Computed values

tetragonal zircon BiVO4 (space group I41/amd), +1.6% uniaxial strain along [100], other dimensions held by HSE06 => calculated band-gap energy 3.97 eV
chalcopyrite CuBSe2, -4.5% biaxial strain parallel to (100) by HISS+SOC => calculated band-gap energy 2.33 eV
LiZnPO4 (space group I-4), +1% uniaxial strain along [100] by PBEsol => calculated band-gap energy 4.20 eV
LuTaAs2 (space group P63/mmc, #194) by HSE06 => calculated band-gap energy 0.00 eV
BS (space group R3m) by evGW@r²SCAN => calculated band-gap energy 3.64 eV [experimental value: BS (rhombohedral layered r-BS, R-3m): band gap 3.1 eV (powder, 300 K, UV-visible absorption spectroscopy)]
wurtz-stannite Cu2CdSiS4 by GW (G0W0 from r²SCAN) (remark: doubtful: the differences between the cells may be largely numerical noise or rounding) => calculated band-gap energy 1.92 eV [experimental value: band gap 2.45 eV (orthorhombic)]
Ga3AlSb4 (space group P-4m2, #115) by DD-r²SCANH+SOC => calculated band-gap energy 0.79 eV
Pb2CuAuO4 (space group P4/mmm, #123), constrained to the Ba2CuAuO4 lattice by HISS => calculated band-gap energy 0.00 eV
Ir2Al2Ge (space group P-3m1, #164) by HSE06 => calculated band-gap energy 0.00 eV
AlSiP (space group R3m, #160), +0.75% biaxial strain parallel to (11-20) by r2SCAN => calculated band-gap energy 1.31 eV
VW3Se7Te (space group P3m1, #156) by r²SCAN+SOC => calculated band-gap energy 0.00 eV
Na2MgSnSe4 (space group I-4, #82) by AM05 => calculated band-gap energy 1.78 eV
Zn3CoN (space group P4/mmm, #123) by HSE12s => calculated band-gap energy 0.00 eV
W4Al3 (space group I4/mmm) by rSCAN => calculated band-gap energy 0.00 eV
Ba4TeSe3 (space group R-3m) by r²SCAN+D3(BJ)-ATM+SOC => calculated band-gap energy 1.81 eV
TlCdRhCl6 (space group P312, #149) by LDA => calculated band-gap energy 1.52 eV